Task: estimate the DFT-r2SCAN result for the Ba4RhO6 (10-11) surface (space group R-3c, no. 167) (terminated by a half layer of Rh over 2 O, from the bulk band edges).
Answer: electron affinity 3.50 eV

Q: What does DFT-r2SCAN give for the LaEr3S6 (30-1) surface (space group P2_1/m, no. 11) (terminated by 2 S over S, from the bulk band edges) (remark: 4f levels left out)?
A: The electron affinity is 4.92 eV.

Task: estimate the DFT-r2SCAN result for the monoclinic Ba2BiTaO6 (001) surface (terminated by a half layer of Bi over O, from the bulk band edges).
Answer: electron affinity 0.47 eV

Task: estimate the DFT-HSE06 result for the C4H14F2N2O10P2U2 (100) surface (space group P-1, no. 2) (terminated by O over a half layer of F and H, from the bulk band edges).
Answer: electron affinity 4.04 eV

Q: What does DFT-r2SCAN give for the Hf2Ru3Sb2 (10-11) surface (space group R3m, no. 160) (terminated by Hf over Ru, Sb, Ru, Hf and Ru, from the bulk band edges)?
A: The electron affinity is 2.47 eV.

Task: estimate the r2SCAN+rVV10 result for the rhombohedral antimony telluride (01-18) surface (space group R-3m, no. 166) (terminated by Te over Sb, from the bulk band edges).
Answer: electron affinity 4.29 eV

Q: What does DFT-HSE06 give for the AlCrF6 (10-14) surface (space group R-3, no. 148) (terminated by 2 F over AlCrF2, from the bulk band edges)?
A: The electron affinity is 5.37 eV.

Q: What does DFT-HSE06 give for the (100) surface plane of Na3Al(HPO4)(PO4)(OH) (space group C2/m, no. 12) (terminated by a half layer of Na over 2 O, from the bulk band edges)?
A: The electron affinity is 0.65 eV.

Task: estimate the DFT-HSE06 result for the (H3O)CdCl3 (101) surface (space group Pnma, no. 62) (terminated by Cl over 2 Cl, from the bulk band edges).
Answer: electron affinity 3.47 eV

Task: estimate the DFT-HSE06 result for the (010) surface of 6-MnP4 (space group P-1) (ending in half a plane of P over P, from the bulk band edges).
Answer: electron affinity 4.26 eV

Q: What does DFT-HSE06 give for the α-Hg3S2Cl2 (100) surface (space group I2_13, no. 199) (terminated by a half layer of Cl over a half layer of Hg, a half layer of Cl and Hg, from the bulk band edges)?
A: The electron affinity is 4.54 eV.

Q: What does DFT-HSE06 give for the ordered AgInTe1.5S0.5 (001) surface (space group C2, no. 5) (terminated by Te over In, from the bulk band edges)?
A: The electron affinity is 4.60 eV.

Q: What does DFT-HSE06 give for the orthorhombic tin selenide (101) surface (space group Pnma, no. 62) (terminated by a half layer of Sn over Sn, from the bulk band edges)?
A: The electron affinity is 3.77 eV.
As measured, SnSe (orthorhombic (GeS-type, Pnma)) has an electron affinity of 4.03 eV ((100) face, photoemission plus optical absorption).

Q: What does DFT-HSE06 give for the ordered Mg0.5Zn0.5Se (010) surface (space group Pmc2_1, no. 26) (terminated by ZnSe over MgSe, from the bulk band edges)?
A: The electron affinity is 3.85 eV.

Task: estimate the DFT-HSE06 result for the La3AgSnS7 (11-20) surface (space group P6_3, no. 173) (terminated by a half layer of Ag2Sn2S2 over 2 S, from the bulk band edges).
Answer: electron affinity 3.12 eV

Task: estimate the r2SCAN+U+rVV10 result for the nickel(II) hexafluoroantimonate (11-1) surface (space group P-1, no. 2) (terminated by 2 F over 4 F, from the bulk band edges).
Answer: electron affinity 5.57 eV